ordered Sn0.25Ge0.75 (#160), uniaxially strained by -0.5% along [11-20] by GGA-PBEsol → V/N 25.7 Å³/atom
cubic CsGeI3 (Pm-3m) by PBE+D3 → V/N 43.5 Å³/atom; vs experiment: CsGeI3 (R3m): volume 42.79 Å³/atom (293 K, diffraction)
Hf2ZrSnO8 (#160) by MACE-MPA-0 (machine-learned potential) → V/N 11.1 Å³/atom
Ag2PdPbO4 (#119) by SevenNet-0 (machine-learned potential) → formation energy -0.36 eV atom⁻¹